DFT results

With GGA-PBEsol, we obtain for TiRh8 (space group I4/mmm) an atomic volume of 13.7 A^3/atom.
With GFN1-xTB (tight binding), we obtain for GaAlIn3BP6 (space group Cm) an atomic volume of 22.1 A^3/atom.
With GGA-PBEsol, we obtain for CsO3Cl (space group R3m) an atomic volume of 19.3 A^3/atom. In experiments on it, the volume is 19.67 Å³/atom (298 K, diffraction).
Calculations on MgBe2P2 (space group P-3m1) with r²SCAN yield an atomic volume of 14.3 A^3/atom.
With GGA-PBEsol, we obtain for HgGePAs (space group Cc) an atomic volume of 23.7 A^3/atom.
Calculations on CaZnCl4 (space group I41/a) with GGA-PBEsol yield an atomic volume of 22.7 A^3/atom.
Calculations on CaAgAu3P2 (space group Amm2) with GGA-PBEsol yield an atomic volume of 18.4 A^3/atom.
With HSE, we obtain for Al2Si2S3O3 (space group P1) an atomic volume of 14.3 A^3/atom.
Calculations on Ca4In2Ga2PN3 (space group I4mm) with r²SCAN yield an atomic volume of 19.3 A^3/atom.
With GGA-PBEsol, we obtain for CaRhZn (space group Pnma) an atomic volume of 18.6 A^3/atom.
With GGA-PBEsol, we obtain for TiAu2Zn2 (space group Cmcm) an atomic volume of 15.5 A^3/atom.
Calculations on LaZrTe3 (space group C2/m) with GGA-PBEsol yield an atomic volume of 29.7 A^3/atom.